First-principles data

Ni3Sb [P63/mmc, hexagonal] by r²SCAN-L => density of states within about 0.4 eV of the Fermi level 0.808 states/eV per atom
Al2YLaO6 [P4/mmm, tetragonal], 1 + 1 superlattice by evGW0@r²SCAN => calculated band gap 5.00 eV
Ag3Cu3Pt2 [R-3m, rhombohedral], 1 + 1 superlattice by DFT-LDA => calculated band gap 0.00 eV
IrGaV6 [F4132, cubic], 2 + 2 superlattice by OFR2 => density of states within about 0.4 eV of the Fermi level 1.007 states/eV per atom
rock-salt TaC [Fm-3m] by DFT-LDA => density of states within about 0.4 eV of the Fermi level 0.307 states/eV per atom
Ta2MoHfO8 [P2/m, monoclinic], 2 + 2 superlattice by rev-vdW-DF2 => volume 13.0 Å³/atom
Cu2AgI2Br2 [P-42m, tetragonal], 2 + 2 superlattice by r2SCAN meta-GGA => volume 29.7 Å³/atom
NbSeSH [R3m], 2 + 2 superlattice by r²SCAN+D3(BJ) => energy of formation -0.96 eV/atom
GaLi2Rh [P21/m, monoclinic] by GGA-PBEsol => volume 13.7 Å³/atom; vs lab value: GaLi2Rh (F-43m): volume = 13.72 Å³/atom (diffraction)
Al3Ga3N3P2As [Pm], 1 + 1 superlattice by WC (remark: doubtful: it includes the strain energy of another functional's geometry) => energy of formation -0.59 eV/atom
HfSSe, freestanding sheet, two layers, parallel, Se over Hf by PBE0@PBE => calculated smallest direct gap 3.261 eV
Al2PdNiTc2Ti2 [P-4m2, tetragonal], 1 + 1 superlattice by PET-OMat-S (machine-learned potential) => volume 14.2 Å³/atom
WTa [Pm-3m, cubic] by GGA-PBEsol => reflectance at 589 nm 50.91 %, refractive index at 193 nm 1.212
hexagonal Gd2O3 by r²SCANh => net moment 2.80 μB/atom
NiIr3La2As4 [P-4m2, tetragonal] by MS-PBEl (remark: doubtful: it includes the strain energy of another functional's geometry) => energy of formation -0.83 eV/atom
CuCr3 [Pm-3n, cubic] by SevenNet-0 (machine-learned potential) => Poisson's ratio (Hill average) 0.377, longitudinal speed of sound in a polycrystal 6.287 km/s, transverse speed of sound in a polycrystal 2.790 km/s, elastic Debye temperature 415.7 K
Pt2FeMo [P4/mmm, tetragonal] by EAM (force field) => shear modulus (Hill average) 48.67 GPa, Young's modulus (Hill average) 135.1 GPa, elastic constant C11 317.0 GPa, elastic constant C12 127.9 GPa, elastic constant C13 182.5 GPa, elastic constant C33 209.3 GPa
Mo6Nb4TiTa [Cmmm, orthorhombic], 1 + 1 superlattice by PET-OMat-S (machine-learned potential) => shear modulus (Hill average) 42.95 GPa, Young's modulus (Hill average) 120.4 GPa, Poisson's ratio (Hill average) 0.402, longitudinal speed of sound in a polycrystal 5.183 km/s, transverse speed of sound in a polycrystal 2.102 km/s, elastic Debye temperature 277.0 K
YPtSiGe [Amm2], 1 + 1 superlattice by r²SCAN+rVV10 => calculated band gap 0.00 eV
Fe3Ge [Pm-3n, cubic] by PET-OMat-S (machine-learned potential) => volume 12.0 Å³/atom; vs lab value: Fe3Ge (P63/mmc): volume = 12.21 Å³/atom (diffraction)
AuCuSc4Hf2 [Pmmm, orthorhombic], 1 + 1 superlattice by GGA-PBEsol => calculated band gap 0.00 eV
CuMoNbTi [Pmmm, orthorhombic], 2 + 2 superlattice by r2SCAN meta-GGA => density of states within about 0.4 eV of the Fermi level 0.835 states/eV per atom
Ni2MnFe [Pmma], 2 + 2 superlattice by GGA-PBEsol (remark: not the ground state) => density of states within about 0.4 eV of the Fermi level 1.163 states/eV per atom, spin polarisation near the Fermi level 14.30 %, shear modulus (Hill average) 116.4 GPa, Young's modulus (Hill average) 296.5 GPa, largest spin moment on one atom 2.451 μB, Poisson's ratio (Hill average) 0.273
RuFeV2 [P4/mmm, tetragonal], 1 + 1 superlattice by DFT-LDA => net moment 0.33 μB/atom
Ga2TeSe, freestanding sheet, two layers, parallel, Se over a hollow by r²SCAN+D3(BJ) => binding energy of the two layers 0.247 J/m²
CrMoP2 [P-6m2], 2 + 2 superlattice by MACE-MPA-0 (machine-learned potential) => volume 13.5 Å³/atom
ZnMgS2 [P3m1, trigonal], 1 + 1 superlattice by HSE06 hybrid DFT => calculated band gap 3.62 eV
PbSnZr6 [P-6m2, hexagonal], 1 + 1 superlattice by r2SCAN meta-GGA => volume 22.6 Å³/atom
Ga2Al2Se3STe2 [Pm, monoclinic], 2 + 2 superlattice by SevenNet-l3i5 (machine-learned potential) => shear modulus (Hill average) 11.81 GPa, Young's modulus (Hill average) 30.35 GPa, Poisson's ratio (Hill average) 0.285, longitudinal speed of sound in a polycrystal 3.111 km/s, transverse speed of sound in a polycrystal 1.707 km/s, elastic Debye temperature 183.6 K
VSe2H, freestanding sheet, two layers, turned 180°, Se over Se by r2SCAN meta-GGA => ionization energy 5.87 eV
MoWB2O8 [P-4], 1 + 1 superlattice by SevenNet-l3i5 (machine-learned potential) => volume 15.8 Å³/atom
NbZrC [P3m1, trigonal], 1 + 1 superlattice by PET-OMat-S (machine-learned potential) => energy of formation -0.55 eV/atom